HfZnSiO5 in C2/c, no. 15
functional: r2SCAN+D3(BJ)-ATM
average ε∞: 3.320
long-wavelength refractive index n∞ averaged over polarisation directions: 1.822

Zn2HgPbS4 in R3m, no. 160
functional: PBEsol
remark: doubtful
average ε∞: 7.993
long-wavelength refractive index n∞ averaged over polarisation directions: 2.827

MgZn4Se4Te in Cm
functional: r2SCAN+D3(BJ)-ATM
average ε∞: 6.196
long-wavelength refractive index n∞ averaged over polarisation directions: 2.489

MgCaSi2N4 in I-4, no. 82
functional: PBEsol+U
average ε∞: 4.862
long-wavelength refractive index n∞ averaged over polarisation directions: 2.205
birefringence (ne − no): 0.036

YTeF in C2/m, no. 12
functional: r²SCAN
remark: doubtful
average ε∞: 6.548
long-wavelength refractive index n∞ averaged over polarisation directions: 2.559

InSrCsBr6 in P312, no. 149
functional: PBEsol
average ε∞: 2.901
long-wavelength refractive index n∞ averaged over polarisation directions: 1.703
birefringence (ne − no): -0.091

InAlBaO4 in P63, no. 173
functional: PBEsol
average ε∞: 3.494
long-wavelength refractive index n∞ averaged over polarisation directions: 1.869
birefringence (ne − no): -0.057

Zn2SrO3 in Immm, no. 71
functional: PBEsol
remark: doubtful
average ε∞: 4.649
long-wavelength refractive index n∞ averaged over polarisation directions: 2.156

Sr2La2Ag2SeS5 in Cm
functional: PBEsol
remark: doubtful
average ε∞: 7.182
long-wavelength refractive index n∞ averaged over polarisation directions: 2.680

Zn3CdTe4 in R3m, no. 160, [11-20] axis strained by +4.5%, remaining dimensions unchanged
functional: PBEsol
remark: doubtful
average ε∞: 9.383
long-wavelength refractive index n∞ averaged over polarisation directions: 3.063

SnAg2F6 in P-31m, no. 162, keeping the Na2SnF6 lattice
functional: SG4
remark: doubtful
average ε∞: 3.207
long-wavelength refractive index n∞ averaged over polarisation directions: 1.791

MgCdAl4O8 in F-43m
functional: r2SCAN+D3(BJ)
average ε∞: 3.154
long-wavelength refractive index n∞ averaged over polarisation directions: 1.776
birefringence (ne − no): 0.000

SnS in I4/m, no. 87
functional: r²SCAN
average ε∞: 7.434
long-wavelength refractive index n∞ averaged over polarisation directions: 2.727
expt.: SnS (Pnma): electronic permittivity = 19 (single crystal, along b, 300 K, oscillator fit to polarised far-infrared reflectivity); SnS (orthorhombic): refractive index = 3.6 (single crystal, infrared, extrapolated to zero wavelength, excluding lattice and free-carrier parts, infrared reflection)

HfAl2PbSe6 in R-3, no. 148
functional: PBEsol
average ε∞: 9.702
long-wavelength refractive index n∞ averaged over polarisation directions: 3.115

PtPdCa2H8 in C2/m, no. 12
functional: PBEsol
average ε∞: 7.013
long-wavelength refractive index n∞ averaged over polarisation directions: 2.648

Cs4CuBr3 in Cmmm
functional: PBEsol
average ε∞: 3.069
long-wavelength refractive index n∞ averaged over polarisation directions: 1.752

AlHg2LiSe4 in I-4, no. 82, +1% biaxial strain parallel to (110)
functional: r²SCAN
remark: doubtful
average ε∞: 6.935
long-wavelength refractive index n∞ averaged over polarisation directions: 2.633

BaHfBi2O8 in C2/m
functional: r2SCAN+D3(BJ)-ATM
remark: doubtful
average ε∞: 5.166
long-wavelength refractive index n∞ averaged over polarisation directions: 2.273

InGa2Al2As5 in I-4m2
functional: PBEsol
remark: doubtful
average ε∞: 13.18
long-wavelength refractive index n∞ averaged over polarisation directions: 3.631

Zn5S2SeTe2 in R3m, no. 160
functional: AK13
average ε∞: 5.888
long-wavelength refractive index n∞ averaged over polarisation directions: 2.427

Ba2SnOS3 in Immm
functional: PBEsol+U
remark: doubtful
average ε∞: 6.635
long-wavelength refractive index n∞ averaged over polarisation directions: 2.576

Al2Mg2CaSe6 in P1, no. 1
functional: PBEsol
average ε∞: 5.168
long-wavelength refractive index n∞ averaged over polarisation directions: 2.273

GaAlNa2S3Te in P1, no. 1
functional: PBEsol
average ε∞: 5.008
long-wavelength refractive index n∞ averaged over polarisation directions: 2.238

NiBaO3 in P63mc, no. 186, uniaxial strain ε = +1.6% along [1-100]
functional: PBEsol
remark: doubtful
average ε∞: 6.287
long-wavelength refractive index n∞ averaged over polarisation directions: 2.507